BaGa (Imma, #74) was studied in N12, where its density of states within about 0.2 eV of the Fermi level equals 0.745 states/eV per atom and its mean Fermi velocity equals 4.222 10⁵ m/s.

CaPdZn6 (P4/mmm, #123) was studied in GGA-PBEsol, where its formation energy equals -0.19 eV/atom.

MnPd (Cmmm, #65) was studied in vdW-DF2 (remark: not the ground state), where its density of states within about 0.2 eV of the Fermi level equals 0.556 states/eV per atom, its spin polarisation near the Fermi level equals -37.35 % and its largest spin moment on one atom equals 3.691 μB. Experimentally, MnPd (P4/mmm) has an ordered moment of 4.4 μB (for Mn, neutron diffraction).

2H-gold (uniaxial [11-20] strain of +0.5%) was studied in r²SCAN, where its volume equals 17.6 Å³/atom. In experiments on unstrained Au (P63/mmc), the volume is 17.77 Å³/atom (diffraction).